DFT results

We ran r2SCAN on LaCs3Br6 in P21/c and found that its cell volume per atom is 46.4 Å³ per atom. When ScFeRh2 in Fm-3m is calculated with r2SCAN, the cell volume per atom is 14.8 Å³ per atom. We ran r²SCAN+U+rVV10 on Tl3V2Br9 in P63/mmc and found that its cell volume per atom is 29.5 Å³ per atom. When KAgY2Se4 in Imma is calculated with r2SCAN, the cell volume per atom is 26.5 Å³ per atom. We ran r²SCAN+rVV10 on RuBa3Li in P63/mmc and found that its cell volume per atom is 39.7 Å³ per atom. We ran r2SCAN on Ir2Ba2Li2O9 in C2 and found that its cell volume per atom is 12.8 Å³ per atom. We ran r2SCAN on RuCo2Li3O6 in C2/m and found that its cell volume per atom is 8.5 Å³ per atom. When Heusler InAg2Sc is calculated with PBE, the cell volume per atom is 19.7 Å³ per atom. Experiment gives it a volume of 18.97 Å³/atom (diffraction). When TiCsF4 in Cmmm is calculated with r2SCAN, the cell volume per atom is 19.2 Å³ per atom. Experiment gives TiCsF4 (P4/nmm) a volume of 16.91 Å³/atom (diffraction). We ran HSE06 on silver thioaluminate (AgAlS2) in Pmn21 and found that its cell volume per atom is 21.8 Å³ per atom. Experiment gives AgAlS2 (P3m1) a volume of 18.14 Å³/atom (diffraction). We ran r²SCAN+U on CrLi3F6 in R-3 and found that its cell volume per atom is 10.2 Å³ per atom. We ran r²SCAN+D4 on lutetium trihydroxide (Lu(OH)3) in P1 and found that its cell volume per atom is 9.8 Å³ per atom. When Re3VPa2 in P63/mmc is calculated with r2SCAN, the cell volume per atom is 18.2 Å³ per atom. When Mn2CO6Se in Pmc21 is calculated with r²SCAN+U, the cell volume per atom is 11.6 Å³ per atom. When chromium(II) hydride (CrH2) in Fm-3m (no spin) is calculated with PBE, the cell volume per atom is 5.7 Å³ per atom. We ran r2SCAN on Be2Ru2Y in I4/mmm (no spin) and found that its cell volume per atom is 14.8 Å³ per atom. We ran r2SCAN on CaYRh4Ge4 in P4/mmm and found that its cell volume per atom is 17.6 Å³ per atom. When P2HCl2F3 in P1 is calculated with r²SCAN+D4, the cell volume per atom is 20.5 Å³ per atom. When caesium silver indium chloride double perovskite is calculated with r2SCAN, the cell volume per atom is 29.1 Å³ per atom. When it is measured, the volume is 28.68 Å³/atom (213 K, diffraction). We ran r²SCAN+rVV10 on LiCuO2 in C2/c and found that its cell volume per atom is 10.2 Å³ per atom. When Sr3Cu2H9 in P-3m1 is calculated with r2SCAN, the cell volume per atom is 11.1 Å³ per atom. When AlGdK2Te4 in I-42m is calculated with r2SCAN, the cell volume per atom is 35.0 Å³ per atom. When CsAs3F10 in Cm is calculated with r2SCAN, the cell volume per atom is 20.0 Å³ per atom. We ran r2SCAN on Fe3Ti in Pm-3m and found that its cell volume per atom is 12.6 Å³ per atom. When K2HgGeS4 in I-42m is calculated with HSEsol, the cell volume per atom is 24.1 Å³ per atom. We ran r²SCAN+rVV10 on LaBr2Cl in P21/m and found that its cell volume per atom is 29.2 Å³ per atom. We ran HSEsol on cesium hexafluorotitanate(IV) (Cs2TiF6) in P-3m1 and found that its cell volume per atom is 18.1 Å³ per atom. As measured, Cs2TiF6 (P-3m1) has a volume of 18.59 Å³/atom (295 K, diffraction). We ran r²SCAN+D4 on La2TeI2 in R-3m and found that its cell volume per atom is 39.3 Å³ per atom. When Mo3Pu2Si4 in P21/c is calculated with r2SCAN, the cell volume per atom is 16.9 Å³ per atom. We ran HSEsol on GaBS3 in P61 and found that its cell volume per atom is 17.0 Å³ per atom. We ran PBE on Y2Os3B5 in C2 and found that its cell volume per atom is 13.8 Å³ per atom. We ran r2SCAN on K2PtP2 in Cmcm and found that its cell volume per atom is 24.6 Å³ per atom.